DFT results

HgCdGa [I4mm]; r²SCAN+rVV10, from the Fermi surface; average plasma frequency 7.95 eV
tetragonal AgAlSi₂As₄ [I-4]; DFT (r2SCAN); shear modulus 40 GPa; modulus of elasticity in tension 103 GPa
tetragonal Ag₂HgSiTe₄ [I-42m]; r²SCANh; cell volume per atom 31.4 Å3/atom
trigonal Au₁₀Ga₂Al₃₃N₃₅(0001) surface [P3m1]; DFT (r2SCAN); surface energy 1.01 J/m²
Zn2Ga2O5 [Imm2], (150) surface; DFT (r2SCAN); ionization potential (IP) 7.30 eV
cubic Ca₃LaO₄ [I4₁32]; DFT (r2SCAN); mass density 4.56 g/cm^3; signed distance to the hull of all other phases (positive above) 89 meV/atom; atomization energy per atom 5.79 eV atom⁻¹; electronic DOS g(E_F) 0.25 per eV per atom
Ge3As2Te6 [Cm]; rev-vdW-DF2; total magnetic moment per atom 0.00 μ_B/atom
tetragonal BeSnP₂ [P-4m2], temperature: 300, grain: 20, mass of: Be, mass: 65.4; Boltzmann equation in r²SCAN, with Be's mass set to 65.4; κ_l,avg (300 K, BTE, r2SCAN, mass of one element modified) 40.25 W/mK; lattice thermal conductivity along the most conductive direction at room temperature (BTE, r2SCAN, atomic mass of one element changed) 43.26 W/mK; r2SCAN BTE phonon thermal conductivity κ_ph in the direction of poorest heat conduction at room temperature, with one element assigned a different mass 34.23 W/mK; r2SCAN-BTE phonon thermal conductivity anisotropy factor (highest/lowest direction) at room temperature after changing the atomic mass of one element 1.26; r2SCAN BTE isotope-pure κ_ph at room temperature, averaged over directions, with one element assigned a different mass 45.40 W/mK; r²SCAN BTE mode-averaged phonon linewidth normalized by frequency at room temperature with mass substitution on one element 0.71 %
rhombohedral CaGa₂Si₂As₂ [R-3m]; DFT (r2SCAN); theoretical band gap 0.50 eV
rhombohedral CoRuBe₈AlSi [R3m]; DFT (r2SCAN); formation energy per atom -0.36 eV atom⁻¹
GeSiO4 [I-4]; hybrid DFT (HSE06); cell volume per atom 15.8 Å3/atom
trigonal Cs₃Li₂ScCl₂F₆ [P-3m1]; DFT (r2SCAN); cell volume per atom 21.2 Å3/atom
orthorhombic Zn₂SnGeN₄ [Pmn2₁]; r²SCANh; total magnetic moment per atom 0.00 μ_B/atom
tetragonal UMnC₂ [P4/nmm]; DFT (r2SCAN); maximum local moment m_max 2.73 μB; magnetization 0.00 T; magnitude of the spin polarization at the Fermi level 0.00 %; E(lowest non-FM order) − E(FM) -32 meV per magnetic atom
monoclinic CuMoO₄ [P2₁/c], temperature: 300; Boltzmann equation in r²SCAN+U; mean relative phonon linewidth at room temperature (r2SCAN+U) 5.8 %; relative coherence contribution to the lattice thermal conductivity at room temperature (r2SCAN+U) 48 %
cubic InTe [Fm-3m], spin-orbit: if heavy; Eliashberg theory (on r²SCAN's linear response, with PBEsol's spin-orbit correction); intrinsic coherence length ξ_0 (r²SCAN, SOC-corrected where applicable) 243 nm; relative width of the superconducting gap distribution on the Fermi surface in r2SCAN, with any spin-orbit coupling correction 28 %; λ_ep⟨(ħω)²⟩ in r²SCAN, including any correction for spin–orbit coupling 70 meV²
orthorhombic Y₃GeSe₂ [Immm]; DFT (r2SCAN); K_0 76 GPa
rhombohedral Rb₄BeP₂ [R-3m]; r²SCAN+rVV10; mass density 2.77 g/cm^3; signed distance to the hull of all other phases (positive above) -62 meV/atom; atomization energy per atom 2.53 eV atom⁻¹
CaNi2Cu2Si [Cmmm]; phonons alone in r²SCAN, at 300 K; electron MFP at room temperature from r²SCAN 7.6 nm
orthorhombic Ba₂PdO₃ [Immm]; r²SCAN+rVV10; shear modulus 49 GPa; modulus of elasticity in tension 126 GPa
A15 W₃Si(111) surface; DFT (r2SCAN); surface energy 3.01 J/m²
TlBiTe2 [R-3m]; HSE06 with spin-orbit coupling; HSE06+SOC band gap 0.05 eV; signed inversion gap at the HSE06 level (positive if normal, negative if inverted) -0.26 eV; HSE06 topological band gap 0.05 eV
SrCa(O2)2 [C2/m], gap: HSE06, wavelength: 589, thickness: 500; an independent-particle absorption spectrum (r²SCAN, shifted to HSE06's gap); theoretical absorption onset offset E_onset − E_g 0.21 eV; refractive index at a wavelength of 589 nm 1.78; birefringence value (Δn) at λ = 589 nm 0.179
CdO2 [P42/mnm]; DFT (r2SCAN); total magnetic moment per atom 0.00 μ_B/atom
AlSb, temperature: 300; Boltzmann equation in PET-MAD, on a structure that the potential relaxed and DFT didn't; coherence (tunnelling) conductivity normalised to total κ_L at room temperature (BTE, MLIP force constants) 1.07 %; relative contribution of four-phonon processes to the scattering of heat-carrying modes at room temperature, from the Boltzmann transport equation with a machine-learned potential 25.7 %; Λ at κ_cum/κ_L = 0.5 (MLP-based phonon BTE, 300 K) 309.5 nm; a-axis lattice thermal conductivity at room temperature (BTE, machine-learned potential) 43.99 W/mK; phononic thermal conductivity κ_ph parallel to the crystallographic b axis at room temperature from the BTE with a machine learning potential (MLP) 43.99 W/mK; κ_L,c(300 K) from MLIP + phonon BTE 43.99 W/mK [lab value: thermal conductivity = 0.6 W/(cm K) (298 K, lattice part), thermal conductivity = 56 W/(m K) (300 K)]
cubic Sr₂GaNbO₆ [Fm-3m]; PBE0; total magnetic moment per atom 0.00 μ_B/atom
Fe2Rh [I4/mmm], (213) surface; DFT (r2SCAN); surface energy 2.57 J/m²
rhombohedral Ti₂W₃Re₂Os [R-3m]; DFT (r2SCAN); total magnetic moment per atom 0.00 μ_B/atom
monoclinic CuNi₂O₃ [C2/m]; harmonic phonons (r²SCAN+U+rVV10, with PBEsol+U's Born charges); r2SCAN+U frequency of the lowest zone-center optical mode (imaginary reported as negative) 125 cm-1; ω_max(Γ) (r2SCAN+U, no LO-TO splitting) 571 cm-1; min ω_ph(q) over cell-doubling q (r2SCAN+U, < 0 if imaginary) 47 cm-1; largest imaginary phonon frequency (r2SCAN+U, reported as negative, 0 if none) 0 cm-1; maximum phonon frequency ω_max calculated with r²SCAN+U 584 cm-1; r²SCAN+U mean phonon frequency ⟨ω⟩ 326 cm-1
hexagonal MoB₂S₄ [P-6m2]; r²SCAN+rVV10; total magnetic moment per atom 0.00 μ_B/atom
LiNiO2 [I41/amd]; r²SCAN+U; shear modulus 95 GPa; modulus of elasticity in tension 234 GPa
rhombohedral YIrH₆ [R-3m]; DFT (r2SCAN); cell volume per atom 8.4 Å3/atom